KGeO6I (P312), -1.2% uniaxial strain along [1-100]
functional: optB86b-vdW
V/N: 14.8 A^3/atom

Sr3BeN2O (P4/mmm)
functional: DFT-r2SCAN
V/N: 17.2 A^3/atom

ThO2 (Fm-3m)
functional: DFT-PBEsol
V/N: 14.3 A^3/atom
observed: volume = 14.57 Å³/atom (diffraction)

Ti3AlN (P4/mbm)
functional: PET-OMat-S (machine-learned potential)
V/N: 14.1 A^3/atom

CaAlNO (Pmc21)
functional: MACE-MPA-0 (machine-learned potential)
V/N: 13.6 A^3/atom

Hg2SeTe (P3m1)
functional: rev-vdW-DF2
V/N: 33.7 A^3/atom

TaW2MoP4 (P3m1)
functional: optB86b-vdW
V/N: 14.8 A^3/atom

Sn2AsI (R-3m)
functional: DFT-PBEsol
V/N: 29.6 A^3/atom

Lu2InSn3O6 (C2/m), -2% biaxial strain in the (010) plane
functional: HSEsol+SOC
V/N: 15.6 A^3/atom

TiRh2 (Cmmm), +1% biaxial strain in the (001) plane
functional: r²SCAN+SOC
V/N: 14.4 A^3/atom

LiInAs (P-3m1)
functional: DFT-HSE06
V/N: 22.7 A^3/atom

KAg3ZrSe4 (P-43m), +1.6% uniaxial strain along [110]
functional: DFT-HSE06
V/N: 30.9 A^3/atom

In3Al4P7 (R3m)
functional: HISS+SOC
V/N: 22.3 A^3/atom

Ga2AlBP4 (R3m), -1.5% biaxial strain in the (11-20) plane
functional: PET-OMat-S (machine-learned potential)
V/N: 18.1 A^3/atom

HfGaZn (Imma)
functional: DFT-PBEsol
V/N: 16.0 A^3/atom

LiCu6Ge (P-6m2)
functional: MACE-MPA-0 (machine-learned potential)
V/N: 12.4 A^3/atom